At the r2SCAN+D4 level, W₄S₉ in R3m shows a calculated energy gap of 1.7 eV.
According to HSE, Y₃AlH₄ in P4/mmm has a calculated energy gap of 0.0 eV.
According to OFR2, FeCo in P4/mmm has a calculated energy gap of 0.0 eV. In the lab, FeCo (phase not stated) shows a band gap of 0 eV (metallic, no gap).
According to r2SCAN+rVV10, LaSnSbO6 in P312 has a calculated energy gap of 4.0 eV.
At the r2SCANh level, Y₂O₂(O₂) in P2₁/c shows a calculated energy gap of 5.4 eV.
At the vdW-DF-cx level, 3R-gallium(II) selenide shows a calculated energy gap of 0.8 eV. In the lab, it shows a band gap of 2.0 eV.
At the HSE level, Rb10MnGa3Al6O20(OH)4 in P1 shows a calculated energy gap of 1.6 eV.
At the r2SCAN+rVV10 level, ScMg₃TiSb₄ in R3m shows a calculated energy gap of 0.0 eV.
According to r2SCAN+U, FeF₃ (iron trifluoride) in I4/mcm has a calculated energy gap of 4.3 eV.
At the r²SCAN level, PdInF₅ in P2₁ shows a calculated energy gap of 1.5 eV.
At the r²SCAN level, Re5B7 in P-6m2 (no spin) shows a calculated energy gap of 0.0 eV.
At the r²SCAN level, SrMo₂O₇ in Cmc2₁ shows a calculated energy gap of 1.9 eV.
At the r²SCAN level, Y₃B₄ in Immm (NSP calculation) shows a calculated energy gap of 0.0 eV.
At the G0W0 with spin-orbit coupling level, BaZrSe3 in Pnma shows a calculated energy gap of 1.5 eV.
At the HSE level, Ca₂Mn₂P₃H in Cmcm shows a calculated energy gap of 1.0 eV.
According to r²SCAN, CuGa in P4/mmm has a calculated energy gap of 0.0 eV.
At the HSE level, Ga₂IrO₆ in P2₁2₁2 shows a calculated energy gap of 1.3 eV.
At the r²SCAN level, Sr₂Ga₃Si₄ in I4/mmm shows a calculated energy gap of 0.0 eV.
At the r²SCAN level, TiGa₃Si₂ in Pmma shows a calculated energy gap of 0.0 eV.
At the r²SCAN level, Sc₂MnCo₅B₂ in P4/mbm shows a calculated energy gap of 0.0 eV.
At the evGW0 level, GeP2 in Pbam shows a calculated energy gap of 2.1 eV.
According to r2SCAN+rVV10, ordered In₀.₅Ga₁.₅Se₃ in P2₁ has a calculated energy gap of 1.4 eV.
According to r2SCAN+rVV10, Cs₃(AsF₆)F in P4/mbm has a calculated energy gap of 0.9 eV.
At the r2SCAN+U level, Ti₂NbO₅ in P1̄ shows a calculated energy gap of 0.2 eV.